First-principles data

With r2SCAN0, we obtain for GaLiNbRh (F-43m) a calculated band-gap energy of 1.8 eV. Calculations on Al4InPSb4 (I-4) (under 0.5 GPa pressure) with mBJ yield a calculated band-gap energy of 1.7 eV. With TASK, we obtain for ordered Sn0.5625Si0.4375 (P3m1) (-1.5% equibiaxial strain in (0001)) a calculated band-gap energy of 0.0 eV. With PBEsol, we obtain for Ag3S4TlZr (P-43m) (-0.5% equibiaxial strain in (001)) a calculated band-gap energy of 1.9 eV. Experimentally, In2O3 (Ia-3) at ambient pressure has a band gap of 2.8 eV (indirect). With r²SCAN, we obtain for In2O3 (C2/m) (at 2 GPa) a calculated band-gap energy of 1.2 eV. With HSE06, we obtain for VAu (P21/m) a calculated band-gap energy of 0.0 eV. With HSE03, we obtain for Hf2N2Se (P63/mmc) a calculated band-gap energy of 1.2 eV. Calculations on AlIn2Sb3 (Imm2) (uniaxial strain ∥ [100]: +2%) with HSE06 yield a calculated band-gap energy of 0.0 eV. In experiments on unstrained Mn2AlB2 (Cmmm), the band gap is 0 eV (metallic, no gap). Calculations on manganese aluminum boride MAB phase (uniaxial strain ∥ [001]: +2%, transverse dimensions constant) with HISS yield a calculated band-gap energy of 0.0 eV. With evGW0@r2SCAN, we obtain for SiGe5O12 (Cm) (at 6 GPa) a calculated band-gap energy of 7.0 eV. With PBEsol, we obtain for ordered AlP0.5As0.5 (P-4m2) a calculated band-gap energy of 1.1 eV. Calculations on TaVSn2Se8 (P-1) with PBEsol+SOC yield a calculated band-gap energy of 0.0 eV. Calculations on B2GaInP4 (P1) with r²SCAN yield a calculated band-gap energy of 0.5 eV. Calculations on AlSbSi (P3m1) (+3% biaxial strain parallel to (11-20), zero out-of-plane strain) with M06-2X yield a calculated band-gap energy of 2.2 eV. With HSEsol, we obtain for Ni3Sb (P63/mmc) a calculated band-gap energy of 0.0 eV. With rev-vdW-DF2, we obtain for Cl (chlorine) (Cmce) (under 1.5 GPa pressure) a calculated band-gap energy of 2.1 eV. With PBEsol, we obtain for TiV2Ta3Ge3 (Amm2) a calculated band-gap energy of 0.0 eV. With HSE06, we obtain for BaBi2CdZn (Cmc21) a calculated band-gap energy of 0.0 eV. With LC-ωPBE, we obtain for Sr2Ti2SnO8 (C2/m) a calculated band-gap energy of 10.3 eV. With HSE06, we obtain for F8GePb2 (C2/m) a calculated band-gap energy of 5.9 eV. With r2SCANh, we obtain for C6N6Na2Pt (P-31m) (+1.5% biaxial strain parallel to (0001), zero out-of-plane strain) a calculated band-gap energy of 6.9 eV. Calculations on HfNbO6PbSr (P4/nmm) with v2-sregTM yield a calculated band-gap energy of 0.0 eV. With r2SCAN0, we obtain for AsGa3In3NP4 (P1) (-1.5% equibiaxial strain in (010)) a calculated band-gap energy of 1.9 eV. With SCAN+rVV10, we obtain for Co3IrMo4 (Pmm2) (under 2 GPa pressure) a calculated band-gap energy of 0.0 eV.